Calculations on Cd1 Ge2 P4 Si1 in Fmm2, no. 42 with PBEsol (remark: without LO-TO splitting) yield a highest zone-center phonon frequency of 478 cm-1.
With PBEsol, we obtain for ScNiSi in P-62m a volume of 14.2 Å³/atom. As measured, ScNiSi (Pnma) has a volume of 14.81 Å³/atom (diffraction).
Calculations on Ag1 Zn2 Zr1 in P4/mmm, no. 123 with PBEsol yield a density of states within about 0.2 eV of the Fermi level of 0.746 states/eV per atom, a shear modulus (Hill average) of 35.04 GPa, a Young's modulus (Hill average) of 94.99 GPa, an elastic constant C11 of 148.4 GPa, an elastic constant C12 of 74.82 GPa and an elastic constant C13 of 104.8 GPa.
Calculations on Ca6 Cd3 In2 Mg1 in I4mm, no. 107 with PBEsol yield a volume of 27.4 Å³/atom.
With PBEsol, we obtain for Al1 B1 Ga2 P4 in P$\bar{4}$2m, no. 111 (in the Ga$_2$AlBAs$_4$ lattice) (remark: without LO-TO splitting) a highest zone-center phonon frequency of 489 cm-1.
Calculations on Cs$_2$KCuF$_6$ double perovskite with PBEsol yield a largest spin moment on one atom of 1.121 μB.
Calculations on Ti3InO in Cmmm with HSEsol+SOC yield a calculated band gap of 0.00 eV.
With PBEsol, we obtain for Hf1 N2 Zn1 in I4$_1$/amd, no. 141 a volume of 11.2 Å³/atom.